| Formula | Symmetry | System | Method | Remark | Result | experimental value |
|---|---|---|---|---|---|---|
| HgO | P3221 | Ti substituting for Hg, 1 in 12 | DD-r2SCANH | - | calculated largest energy gap near the Fermi level 2.277 eV; calculated E_LUMO − E_HOMO 2.277 eV | undoped HgO (Pnma): band gap = 1.9 eV (powder) |
| pyrite-type GeN₂ | - | (001) surface plane, slab thickness = 4.7 Å | HSE06 | - | E_vac − E_CBM 3.3 eV | - |
| MgAs2 | Cmce | - | HSE06 | doubtful: it includes the strain energy of another functional's geometry | formation enthalpy -0.4 eV/atom | - |
| Cd₄BeSSe₄ | No. 160 | - | N12-SX | - | calculated band-gap energy 1.8 eV | - |
| beta′-Cu₄Ti | - | - | LDA | - | electronic DOS in a window of about ±0.2 eV centered on the Fermi energy 0.525 states/eV per atom | - |
| MnB₂TiO₆ | No. 148 | Al substituting for B (AlB), 12.5% Al doping | r²SCAN | - | calculated largest energy gap near the Fermi level 1.349 eV; calculated E_LUMO − E_HOMO 1.349 eV | - |
| delafossite PdCoO2 | R-3m | Ru substituting for Pd, 1 in 7 | HSE06 | doubtful: it includes the strain energy of another functional's geometry | substitution energy 0.9 eV | - |
| SnCuPd₄ | No. 12 | (010) surface plane, slab thickness = 12.9 Å | SOGGA | - | calculated band-gap energy 0.0 eV | - |